{"compound": "monoclinic As3 La6 P1 Se2", "space_group": "C2/m", "method": "PBEsol", "V/N [Å3/atom]": 27.8}
{"compound": "rhombohedral Ni2 Se3", "space_group": "R3̄", "method": "vdW-DF3-opt1", "computed energy gap [eV]": 0.00}
{"compound": "orthorhombic Cu3 Hf2 Pt3", "space_group": "Pmmm", "method": "HSE06", "near-Fermi-level density of states (DOS, window half-width ≈ 0.2 eV) [states/eV per atom]": 0.418}
{"compound": "La2Ni3ZnSb4", "space_group": "P-4m2", "method": "PBEsol", "remark": "doubtful: the average over energy may be far from the value at the Fermi level itself, and can even change the other way", "near-Fermi-level density of states (DOS, window half-width ≈ 0.2 eV) [states/eV per atom]": 0.398}
{"compound": "monoclinic Hg5 S4 Se1 Te1 Zn1", "space_group": "Pm", "method": "PET-MAD-S 1.6 (machine-learned potential)", "remark": "without LO-TO splitting", "highest Γ-point phonon frequency [1/cm]": 266}
{"compound": "hexagonal Ga1 Si1 Ta2", "space_group": "P6₃/mmc", "method": "MS-PBEl", "remark": "doubtful: it includes the strain energy of another functional's geometry", "formation enthalpy [eV/atom]": 0.03}
{"compound": "Ga3AlBAs5", "space_group": "R3m", "method": "PET-OMat-S (machine-learned potential)", "compression modulus [GPa]": 68}
{"compound": "orthorhombic C1 N4 Si2", "space_group": "Aea2", "system": "under uniaxial strain of +0.5% in the [010] direction", "method": "r2SCAN+rVV10", "computed energy gap [eV]": 4.91}
{"compound": "trigonal As2 Sn2 Te5", "space_group": "P3̄m1", "system": "-1% equibiaxial strain in (0001)", "method": "r2SCAN+rVV10", "E_strain [meV atom⁻¹]": 1.543, "avg. in-plane stress (+ = tension) [GPa]": -0.827}
{"compound": "trigonal C1 Mn6 N2", "space_group": "P3̄1m", "system": "P = 10 GPa", "method": "PBEsol", "net magnetization [μB per atom]": 1.09}
{"compound": "cubic Mn3 Pt1", "space_group": "Pm3̄m", "system": "ferromagnetic alignment", "method": "PBEsol", "V/N [Å3/atom]": 11.6}
{"compound": "tetragonal Fe1 Hf2 In1", "space_group": "P4/mmm", "method": "WC", "near-Fermi-level density of states (DOS, window half-width ≈ 0.2 eV) [states/eV per atom]": 0.966}
{"compound": "orthorhombic BeSiN2", "space_group": "Pna21", "method": "PBEsol", "V/N [Å3/atom]": 8.4, "experimental value": "volume 8.36 Å³/atom (diffraction)"}
{"compound": "Nb11W", "space_group": "Immm", "system": "at 20 GPa", "method": "HISS", "V/N [Å3/atom]": 16.2}
{"compound": "tetragonal Al2 C1 N1 Y6", "space_group": "P4/mmm", "method": "HSE06", "computed energy gap [eV]": 0.00}
{"compound": "Ag3Cu5", "space_group": "P2/m", "method": "HSE06", "computed energy gap [eV]": 0.00}
{"compound": "monoclinic Bi1 S3 Sb1 Se2 Sn2", "space_group": "Cm", "method": "PBEsol", "reflectivity R(λ = 589 nm) [%]": 55.13, "index of refraction n for 589 nm light": 4.036, "k (589 nm)": 3.258, "index of refraction n for 193 nm light": 1.115, "k (193 nm)": 1.564}
{"compound": "trigonal Nb1 S7 Se1 W3", "space_group": "P3m1", "system": "+1.5% equibiaxial strain in (0001)", "method": "SCAN", "computed energy gap [eV]": 0.00}
{"compound": "cubic ordered Sr₀.₅Ca₀.₅Y₂O₄", "space_group": "F4̄3m", "method": "LDA", "formation enthalpy [eV/atom]": -3.71}
{"compound": "rutile GeO2", "space_group": "P42/mnm", "method": "LDA", "formation enthalpy [eV/atom]": -1.94, "experimental value": "formation enthalpy -580.1 kJ/mol (298.15 K)"}
{"compound": "L12 VCo₃", "system": "+2.4% equibiaxial strain in (001)", "method": "r²SCAN", "crystal density [g/cm³]": 8.770, "mean nearest-neighbour distance [angstrom]": 2.462, "minimum first-shell distance around V [angstrom]": 2.462, "longest V bond length in the first coordination shell [angstrom]": 2.518, "strain perpendicular to the (001) plane [%]": -2.173}
{"compound": "Ca3GeSe4", "space_group": "P4/mmm", "system": "on the lattice of Ca3SnSe4", "method": "PBEsol", "C33 [GPa]": 100.4, "C44 [GPa]": 23.65, "ν_VRH": 0.215, "isotropic aggregate V_P [km/s]": 4.584, "polycrystalline transverse sound velocity [km/s]": 2.763, "elastic Debye temperature θ_D [K]": 308.0}
{"compound": "Pb2NbIrO6", "space_group": "Fm-3m", "method": "LDA", "remark": "doubtful", "hole effective mass (harmonic mean over directions) [m_e]": 1.484}
{"compound": "CaIrRhO6", "space_group": "P-31m", "method": "SOGGA", "formation enthalpy [eV/atom]": -1.25}